crystal, space group, case, method, remark, highest Γ-point phonon frequency [cm^-1], expt.
cubic Mg2Sn, -, -, MACE-MPA-0 (machine-learned potential), without LO-TO splitting, 199, "highest zone-centre phonon = 221 cm⁻¹ (antifluorite, ceramic, 300 K, Raman spectroscopy)"
otavite (CdCO3), R-3c, -, DFT (PBEsol), without LO-TO splitting, 1389, "highest zone-centre phonon = 1393 cm⁻¹ (powder, Raman at ambient conditions)"
cubic WNb, Pm-3m, -, DFT (PBEsol), without LO-TO splitting, 237, -
rutile-type SiO2, -, under uniaxial strain of +1% in the [110] direction, DFT (PBEsol), without LO-TO splitting, 917, unstrained SiO2 (P42/mnm): highest zone-centre phonon = 966.2 cm⁻¹ (Raman)
WMoC, P3m1, -, DFT (PBEsol), without LO-TO splitting, 636, -
rhombohedral RbLuSe2, R-3m, -, DFT (PBEsol), without LO-TO splitting, 174, -
zinc-blende MgSe, F-43m, -, DFT (PBEsol), without LO-TO splitting, 270, -
rock-salt MgS, -, -, DFT (PBEsol), without LO-TO splitting, 245, highest zone-centre phonon = 240 cm⁻¹ (infrared spectroscopy)